r²SCAN+D3 gives L12 Fe3Pt [Pm-3m] a volume of 13 Å³/atom. Experiment gives it a volume of 14.49 Å³/atom (diffraction).
rVV10 predicts that orthorhombic Ba2HgS5 [Pnma, orthorhombic] has a volume of 28 Å³/atom. In the lab, it shows a volume of 27.67 Å³/atom (293 K, diffraction).
DFT-LDA gives monoclinic Li2In2SiS6 [Cc, monoclinic] a volume of 21 Å³/atom. In the lab, Li2In2SiS6 (Cc) shows a volume of 21.87 Å³/atom (296 K, diffraction).
PBE0 gives Ba2TiO4 [P21/c] a volume of 18 Å³/atom. When it is measured, the volume is 17.65 Å³/atom (diffraction).
hybrid DFT (HSE06) gives cubic SiP2O7 [Pa-3, cubic] a volume of 11 Å³/atom. Experiment gives SiP2O7 (P21/c) a volume of 10.88 Å³/atom (diffraction).
revPBE predicts that TlAgTe2 [I-4m2] has a volume of 32 Å³/atom. Experimentally, TlAgTe2 (I-4m2) has a volume of 29.23 Å³/atom (diffraction).
r²SCAN+rVV10 gives defect chalcopyrite HgGa2S4 a volume of 22 Å³/atom. In experiments on HgGa2S4 (I-4), the volume is 22.21 Å³/atom (diffraction).
PBE+U gives berthierite (FeSb2S4) [Pnma] a volume of 23 Å³/atom. Measurements on FeSb2S4 (Pnma) find a volume of 21.65 Å³/atom (diffraction).
DFT-LDA predicts that AlB2-type ZrB2 has a volume of 10 Å³/atom. Experimentally, it has a volume of 10.18 Å³/atom (diffraction).
DFT (PBEsol) gives spinel Ag2WO4 a volume of 14 Å³/atom.
DFT-LDA predicts that monoclinic K2AgIn3Se6 [C2/c, monoclinic] has a volume of 28 Å³/atom. As measured, it has a volume of 29.69 Å³/atom (293 K, diffraction).
DFT (PBEsol) predicts that hexagonal Pd2Si [P-62m, hexagonal] has a volume of 14 Å³/atom. In the lab, it shows a volume of 13.94 Å³/atom (diffraction).
B3LYP predicts that Ni3Sn-type LaAl3 [P63/mmc, hexagonal] has a volume of 23 Å³/atom.
PBE+U gives thortveitite-type Mn2P2O7 [C2/m] a volume of 12 Å³/atom. As measured, Mn2P2O7 (C2/m) has a volume of 11.45 Å³/atom (diffraction).
vdW-DF3-opt2 gives wolframite-type MgWO4 [P2/c] a volume of 11 Å³/atom. Measurements on it find a volume of 10.98 Å³/atom (diffraction).
PET-OMATPES (a learned potential that was trained on r²SCAN), at its own relaxed structure and not DFT's predicts that orthorhombic CoB [Pnma, orthorhombic] has a volume of 8 Å³/atom. In the lab, it shows a volume of 7.86 Å³/atom (diffraction).